First-principles data

BNbO4 [F-43m] by AM05 → static dielectric constant κ 5
V-Rh-Ni compound VRh2Ni [P4/mmm], in the unit cell of TiRh2Ni by GAM → softest optical mode frequency at q = 0 (negative if unstable) 154.2 cm⁻¹
Sr-Ag-Al compound Sr2Ag3Al [Cm] by DFT-LDA → V/N 23 A^3/atom
Rb2PdAsP [P2_1/m], under biaxial strain of +1.2% in the (001) plane by r2SCAN meta-GGA → softest optical mode frequency at q = 0 (negative if unstable) 42.02 cm⁻¹, one-third of the trace of the high-frequency dielectric tensor 6.506, n_∞ (orientational average) 2.551
potassium lanthanum tin oxide (KLaSn2O6) [Imm2], in the unit cell of KLaTi2O6 by PBEsol+U → calculated lowest direct bandgap 3.041 eV
Ba2SrSnSe3S [Pm] by HSE06 hybrid DFT → V/N 32 A^3/atom
iron trigallide [P4_2/mnm] by r2SCAN meta-GGA → theoretical density 7.085 g/cc, mean distance to the closest neighbouring atom 2.353 angstrom, length of lattice vector a 6.185 angstrom, c-axis length 6.495 angstrom, mean distance between the Ga site and its first-shell neighbors 2.410 angstrom [measured: a = 6.26, c = 6.58 Å (diffraction)]
ScCuCoGa [F-43m] by WC → D(E) averaged from about 0.2 eV below to about 0.2 eV above E_F 0.743 states/eV per atom, mean magnitude of the group velocity on the Fermi surface 3.755 10⁵ m/s
barium aluminum molybdenum oxide (Ba3Al2MoO9) [P-3m1], at 4 gigapascals by B3LYP+SOC → V/N 12 A^3/atom
potassium scandium ruthenium oxide (K2ScRuO6) [Fm-3m], in the unit cell of K2LaRuO6 by r²SCAN+rVV10 → D(E) averaged from about 0.2 eV below to about 0.2 eV above E_F 0.517 states/eV per atom
cadmium copper vanadium oxide (CdCuVO4) [Cm] by r2SCAN meta-GGA → calculated bandgap energy 0.0 eV
orthorhombic Ti3Sn by PBEsol+DMFT → largest lasting magnetic moment of any d shell in the paramagnetic regime 0.251 μB, largest instantaneous d-shell magnetic moment 1.694 μB, ratio of the quasiparticle effective mass to the band mass 1.299
Co-Cu compound CoCu7 [Fm-3m] by DFT (PBEsol) (remark: not the ground state) → softest optical mode frequency at q = 0 (negative if unstable) 126.0 cm⁻¹
RbNa2BN2 [I4/mmm] by DFT-LDA → hole conductivity effective mass (directional harmonic mean) 2.181 mₑ
SrCdF4 [Cmc21] by HSE06+BSE → lowest direct exciton binding energy 1.279 eV, lowest bright exciton energy 4.750 eV, BSE refractive index at 589 nm 1.585
Ti2NbCN2 [Imm2] by DFT (PBEsol) (remark: without LO-TO splitting) → highest-frequency Γ mode without LO–TO splitting 679 cm⁻¹